Computed values

formula  symmetry  case  functional  remark  result  experiment
OsOF3  Cmcm  -  r2SCAN+D3(BJ)  -  lattice parameter b 5.392 Å; lattice constant c 5.348 Å; D_calc 7.526 g cm⁻³; nearest-neighbor distance averaged over all atoms 1.874 Å; average interlayer spacing 4.028 Å  -
AgNCO  Cmcm  -  r2SCAN+rVV10  -  lattice parameter b 10.99 Å; lattice constant c 5.844 Å  a = 3.88, b = 10.752, c = 5.804 Å (crystal structure redetermination, on the paper's own axes)
Mo2ZnO7  P21  -  PBEsol  doubtful  lattice parameter b 8.537 Å  -
HfZrCl4Br4  P2  -  r2SCAN+D3(BJ)  doubtful: two programs disagree under rev-vdW-DF2  lattice parameter b 7.936 Å  -
MoSSe  Pnnm  -  HSE06+D3  doubtful: two programs disagree under rev-vdW-DF2  lattice parameter b 12.84 Å  -
Rh2CuAl3  P2/m  -  r2SCAN  -  lattice parameter b 2.950 Å; D_calc 7.353 g cm⁻³; nearest-neighbor distance averaged over all atoms 2.565 Å; mean interatomic distance between copper and its 8 nearest neighbouring atoms 2.585 Å  -
Al4HgAg7  C2/m  far pair  r2SCAN  doubtful: the k-mesh, or the interpolation on it, may be too coarse  lattice parameter b 11.69 Å  -
AlWO4  C2/m  hafnium replacing aluminum (HfAl), 1 in 6  r2SCAN  doubtful: the cell's symmetry or starting geometry may have kept it from a lower structure  lattice parameter b 5.868 Å; change in average atomic volume 3.718 %  -